Simulation summary

With r²SCAN, we obtain for a neutral Ge-on-Sn antisite (site 1 of 6) in Sn3Ge4 (space group Cm) (42-atom cell, Sn-rich) a defect formation energy of -0.04 eV.
With HSE, we obtain for a (11-20) slab of rhombohedral Au1 Cu2 Sn3 (space group R-3) (10.9 Å film) (remark: doubtful: it includes the strain energy of another functional's geometry) a surface energy of 0.77 J/m².
Calculations on a (010) slab of orthorhombic Cu5 Ir1 Zr6 (space group Cmmm) (20.4 Å film) with r²SCAN yield a mean distance to the nearest neighbour of 2.722 Å, a distance between the film's outermost nuclei of 18.52 Å and a shortest distance between two atoms of 2.670 Å.
With PET-MAD-S 1.6 (machine-learned potential), we obtain for Zn substituting for Ge in L12 Ni3Ge (space group Pm-3m) (1 in 8) a substitution energy of 0.37 eV.
Calculations on a (100) slab of tetragonal Hf1 Mo1 N1 (space group P4/nmm) (9.5 Å film) with MS-B86bl yield a work function of 3.30 eV.
With GGA-PBEsol, we obtain for orthorhombic CoCrO4 (cobalt chromate) (space group Cmcm) (remark: doubtful) a volume of 10.4 Å³ per atom. In experiments on it, the volume is 11.92 Å³/atom (diffraction).
With vdW-DF2, we obtain for Pd(Mg)⁰ in tetragonal Mg1 Pd4 Zn3 (space group P4/mmm) (32-atom cell) a density of states within about 0.4 eV of the Fermi level of 0.248 states/eV per atom.
Calculations on a neutral In vacancy in InGa3NAs3 (space group Pm) (32-atom cell) with r²SCAN (remark: doubtful: the result may have an error that comes from the set-up or the analysis) yield a mean outward shift of the defect site's first shell of neighbours of 0.221 Å.
Calculations on cubic Tb1 Tl3 (space group Pm-3m) with HISS (remark: not the ground state) yield a density of states within about 0.4 eV of the Fermi level of 1.195 states/eV per atom, a spin polarisation near the Fermi level of -69.23 % and a largest spin moment on one atom of 6.057 μB.
Calculations on Va(Y)⁰ (next to 5 Se and 1 Si) in tetragonal Se4 Si1 Y5 (space group I4/m) (30-atom cell, from the pure elements) with PET-OMAD-S (machine-learned potential) yield a defect formation energy of 2.27 eV.
Calculations on cubic O3 Po2 S1 (space group Pn-3m) with v2-sregTM yield a mean electron mass of 0.14 electron masses.
With SevenNet-l3i5 (machine-learned potential), we obtain for hexagonal Al1 C2 P1 V4 (space group P-6m2) a bulk modulus of 173 GPa.
Calculations on orthorhombic As2 Ga1 K2 Li1 (space group Cmce) with r²SCAN yield a computed smallest direct gap of 1.340 eV.
With GGA-PBEsol, we obtain for the (11-20) surface of Rh2Co4Pt (space group R3m) (6.5 Å film) a work function of 4.69 eV.
Calculations on W(Sc) in tetragonal Sc1 Te1 Zr1 (space group P4/nmm) (1 in 8) with GGA-PBEsol yield a density of states within about 0.4 eV of the Fermi level of 0.734 states/eV per atom.
Calculations on tetragonal Hf1 Ni1 Pt1 Zn1 (space group I-4m2) with PET-OMat-S (machine-learned potential) yield a volume of 15.2 Å³ per atom.
With PET-OMat-S (machine-learned potential), we obtain for a (110) slab of tetragonal Hf1 N2 Sc1 (space group P4/mmm) (9.0 Å film) a surface energy of 1.20 J/m².
Calculations on a (10-10) slab of hexagonal Au1 Mg3 Pd2 Sc3 (space group P-62m) (6.2 Å film) with HSE (remark: doubtful: it includes the strain energy of another functional's geometry) yield a surface energy of 1.24 J/m².
Calculations on a (010) slab of monoclinic Cs1 Se2 Te1 Tl1 (space group C2/m) (8.1 Å film) with r2SCAN+SOC yield an ionization potential of 4.00 eV.
With r2SCAN+D3(BJ), we obtain for As substituting for Se (site 3 of 5) in Hf2Pt2Se5Te3 (space group Pm) (1 in 10) a lattice constant a of 6.317 Å, a lattice constant b of 3.771 Å, a lattice constant c of 12.44 Å, a mean distance from the doped site to its 3 nearest neighbours of 2.621 Å and a change in volume per atom of -1.601 %.
With HSE12s+SOC, we obtain for rhombohedral Ca2 In3 Mg1 Sr2 (space group R3m) a volume of 31.8 Å³ per atom.
With GGA-PBEsol, we obtain for Cr substituting for Mn in MnPtNi2 (space group I-4m2) (1 in 8) (remark: doubtful) a lattice constant a of 3.618 Å, a lattice constant c of 7.315 Å, a mean distance from the doped site to its 12 nearest neighbours of 2.556 Å and a change in volume per atom of -0.161 %.
Calculations on monoclinic Mn2 S4 Ti1 (space group Cm) with HSE12 yield a net moment of 0.86 μB per atom.
Calculations on a (10-10) slab of trigonal Al1 Au1 Hf1 Ni1 (space group P-3m1) (7.3 Å film) with r2SCAN+rVV10 yield a computed band gap of 0.00 eV.
With GGA-PBEsol, we obtain for orthorhombic Al3 Ga3 Zn2 (space group Immm) a bulk modulus of 72 GPa.
Calculations on a K dopant on a Rb site (site 1 of 2) in RbSe (space group P31m) (sublattice concentration 1/18) with r²SCAN yield a lattice constant a of 9.315 Å, a lattice constant c of 6.249 Å, a mean distance from the doped site to its 6 nearest neighbours of 3.378 Å and a change in volume per atom of -0.612 %.
With vdW-DF-cx, we obtain for Cu substituting for Au (next to 11 Au and 1 Ir) in IrAu8 (space group I4/mmm) (6.25% Cu) a density of states within about 0.4 eV of the Fermi level of 0.553 states/eV per atom.
Calculations on Va(Mg)⁰ in cubic Cu1 Hf1 Mg1 Zn1 (space group F-43m) (32-atom cell, from the pure elements) with MACE-MPA-0 (machine-learned potential) yield a defect formation energy of 1.98 eV.
With GGA-PBEsol, we obtain for WC-type ZrSe a density of states within about 0.2 eV of the Fermi level of 0.110 states/eV per atom.
Calculations on Fe(Cd) in chalcopyrite cadmium tin arsenide (1 in 8) with HSE03 yield a computed gap between filled and empty levels of 0.130 eV, a net spin moment of the cell of 4 μB and a largest spin moment on one atom of 3.553 μB.
Calculations on Sc(La) in orthorhombic Ca1 Fe2 La1 O6 (space group Pmn21) (1 in 4) with HSE (remark: doubtful: the cell isn't fully relaxed) yield a density of states within about 0.4 eV of the Fermi level of 0.091 states/eV per atom, a spin polarisation near the Fermi level of 100 %, a net spin moment of the cell of 36 μB and a largest spin moment on one atom of 3.904 μB.
With LDA, we obtain for the (010) surface of Cs2BaCd2O4 (space group C2/m) (5.9 Å film) an ionization potential of 3.48 eV.